| Crystal | Space group | System | measured | Theory | Result |
|---|---|---|---|---|---|
| TiCu₂Li₂S₄ | I4̄2m | - | - | DFT-PBEsol | static refractive index n(0) averaged over directions 2.457 |
| MgGeAs₂ | Pna2₁ | - | - | mBJ | effective mass of electrons 0.45 mₑ |
| BeCaBaSb₂ | Cmc2₁ | at 2 GPa | - | AM05 | cell volume per atom 27.9 Å^3/atom |
| Ga₃In₂N₅ | Imm2 | - | Ga3In2N5 (alloy, P63mc): band gap = 2.05 eV (film, optical transmission) | HSE12s | calculated E_g^dir 1.725 eV |